First-principles data

We ran Tersoff (force field) on the (11-20) surface of CSi3 (R3m) (10.0 Å film) and found that its surface energy is 1.09 J/m².
When an isolated sheet of AlB3P4 is calculated with PBEsol, the mean distance to the nearest neighbour is 1.915 Å, the height between the outermost atoms is 0.000 Å, the lattice constant a is 6.789 Å, the mean distance from B to its 3 nearest neighbours is 1.898 Å and the mean distance from Al to its 3 nearest neighbours is 2.160 Å.
We ran HSE06+D3(BJ) on a sheet of Bi3SbTe6 (Cm) (1 layer) and found that its ionization energy is 5.58 eV.
In the lab, bulk HfO2 (monoclinic, P21/c) shows a smallest direct gap of 5.61 eV (powder, 300 K, diffuse reflectance). We ran PBE on the (010) surface of monoclinic HfO2 (P21/c) (10.3 Å film) and found that its computed smallest direct gap is 1.981 eV.
When a Cl atom occupying a N lattice site (site 2 of 2) in trigonal TaNbN (P31m) (1 of 9 replaced) is calculated with r2SCAN (remark: doubtful), the substitution energy is 5.96 eV.
When cubic Zn3HgS4 (P-43m) is calculated with PBEsol, the energy of mixing from ZnS and HgS in the F-43m structure is 16.88 meV/atom.
When neutral interstitial F in rhombohedral WMoS4 (R3m) (pure-element reservoirs, 24-atom supercell) is calculated with PET-MAD-S 1.6+D3(BJ) (machine-learned potential), the formation energy is -0.51 eV.
We ran PBE+D3(BJ) on a neutral S antisite on the Sn site in trigonal TiSnS3Se (P3m1) (supercell size: 24 atoms) and found that its mean outward shift of the defect site's first shell of neighbours is -0.099 Å and its largest shift of a host atom is 0.106 Å.
When Bi2SSe2 (R-3m) is calculated with LDA, the computed band gap is 0.00 eV.
Experiment gives TiO2 (anatase, I41/amd) an electron affinity of 3.9 eV. We ran optB88-vdW on the (100) surface of TiO2 (anatase) (7.6 Å thick film) and found that its electron affinity is 5.20 eV.
We ran PBEsol on orthorhombic CdZrNi2In (Cmmm) and found that its volume is 16.6 Å³ per atom.
When an isolated sheet of tetragonal Ca2CuO2Br2 (I4/mmm) (1-layer) is calculated with r²SCAN+D3(BJ), the work function is 5.49 eV.
When the (0001) surface of rhombohedral LiFe6Ge4 (R-3m) (12.7 Å thick film) is calculated with PBEsol (remark: not the ground state), the surface energy is 1.74 J/m².
We ran LDA on the (001) surface of wolframite-type ScTaO4 (P2/c) (7.7 Å thick film) (remark: doubtful: it includes the strain energy of another functional's geometry) and found that its surface energy is 1.71 J/m².
We ran MACE-MPA-0 (machine-learned potential) on a Mg atom occupying a Ti lattice site in orthorhombic TiSi (Cmmm) (1 of 16 replaced) and found that its substitution energy is 1.20 eV.
When the (111) surface of Co3Pt (Pm-3m) (8.3 Å film) is calculated with PBEsol, the density of states within about 0.2 eV of the Fermi level is 1.096 states/eV per atom, the spin polarisation near the Fermi level is -71.87 % and the largest spin moment on one atom is 1.806 μB.